Simulation summary

## ferroelectric LiNbO₃, -1.2% biaxial strain in the (11-20) plane
DFT (PBE) results
cell volume per atom: 11 A^3/atom
experiment: unstrained LiNbO3 (R3c): volume = 10.63 Å³/atom (293 K, diffraction)

## tetragonal PbZrO₃ (I4/m)
MACE-MPA-0 (machine-learned potential) results
cell volume per atom: 18 A^3/atom
experiment: PbZrO3 (Pbam): volume = 14.27 Å³/atom (100 K, diffraction)

## monoclinic AgCuSnSe₃ (Cm), -0.75% uniaxial strain along [100]
DFT (PBEsol) results
cell volume per atom: 25 A^3/atom

## tetragonal TaNb₂N₃ (I4/mmm)
PET-OMAD-S (machine-learned potential) results
cell volume per atom: 11 A^3/atom

## cubic Pb₂SnTiO₆ (Fm-3m)
r2SCAN+SOC results
cell volume per atom: 13 A^3/atom

## orthorhombic CuSn₄ (Ccce), -1% biaxial strain in the (001) plane
RPBE results
cell volume per atom: 26 A^3/atom

## Hg2Zn6S7Se (P3m1), +1% biaxial strain in the (11-20) plane
DFT (PBE) results
cell volume per atom: 22 A^3/atom

## trigonal CoAgNi (P3m1), -2.25% uniaxial strain along [0001]
rev-vdW-DF2 results
remark: doubtful
cell volume per atom: 13 A^3/atom

## trigonal Ni₂HgSn (P-3m1)
DFT (PBEsol) results
cell volume per atom: 17 A^3/atom

## Sc2YN3 (Immm)
DFT (PBEsol) results
cell volume per atom: 12 A^3/atom

## Au2CuSn3 (P63/mcm), +2% biaxial strain in the (0001) plane
DFT (PBEsol) results
cell volume per atom: 22 A^3/atom

## monoclinic InAlO₃ (Cm)
DFT (PBE) results
cell volume per atom: 12 A^3/atom